DFT results

Calculations on ZrHf2S6 in C2/m with GGA-PBEsol (remark: doubtful) yield an electron band mass of 0.56 m_0.

Calculations on Ti2Tl2AsPSe10 in Cm with GGA-PBE (remark: doubtful) yield an electron band mass of 1.04 m_0.

With rev-vdW-DF2, we obtain for ScGe2SbS5 in P3m1 an electron band mass of 0.78 m_0.

Calculations on ordered Cd0.5Zn0.5SnO3 in R3 with GGA-PBE yield an electron band mass of 0.16 m_0.

Calculations on Cs4HFI2 in Cmmm with GGA-PBE yield an electron band mass of 0.62 m_0.

With SCAN, we obtain for BiSbScFeO6 in R3 (remark: doubtful) an electron band mass of 3.33 m_0.

Calculations on a 2D slab of ordered Mo0.75W0.25Se1.5Te0.5 with r²SCAN yield an electron band mass of 0.50 m_0.

With r²SCAN, we obtain for a sheet of Bi2Sb4Se3Te6 in C2/m (2 layers) an electron band mass of 0.10 m_0.

Calculations on tetragonal TiSrO3 in I4/mcm with GGA-PBEsol yield an electron band mass of 0.58 m_0. Measurements on TiSrO3 (I4/mcm) find an electron mass of 1.5 m_e (single crystal, quantum oscillations).

Calculations on a sheet of HgSbSe2S with GGA-PBEsol yield an electron band mass of 0.20 m_0.

Calculations on Mg3BeO4 in Cm with r²SCAN yield an electron band mass of 0.39 m_0.

Calculations on BaSrF2I2 in Imma with GGA-PBE yield an electron band mass of 0.35 m_0.

With GGA-PBEsol, we obtain for Nb2Ta2Sr4BaO15 in P3m1 an electron band mass of 0.77 m_0.

Calculations on Ga5InP3As3 in Cm with revPBE yield an electron band mass of 0.10 m_0.

Calculations on a 2D slab of ordered Sn0.5Ge0.5S0.25Se0.75 in Pm (thickness of 2 layers) with LDA yield an electron band mass of 0.24 m_0.

With r²SCAN, we obtain for ordered Ba0.5Sr0.5Hf0.5Zr0.5O3 in P2/m (remark: doubtful: the result may have an error that comes from the set-up or the analysis) an electron band mass of 0.54 m_0.